First-principles data

Within hybrid DFT (HSE06), MgMoN2 in P63/mmc, no. 194 is found to have an average volume per atom of 9.5 Å³/atom. As measured, it has a volume of 9.68 Å³/atom (298 K, diffraction).
dolomite-type SrMgC2O6 ((0001)-plane biaxial strain: -1%) was studied in r2SCAN+D3(BJ), where its average volume per atom equals 11.2 Å³/atom.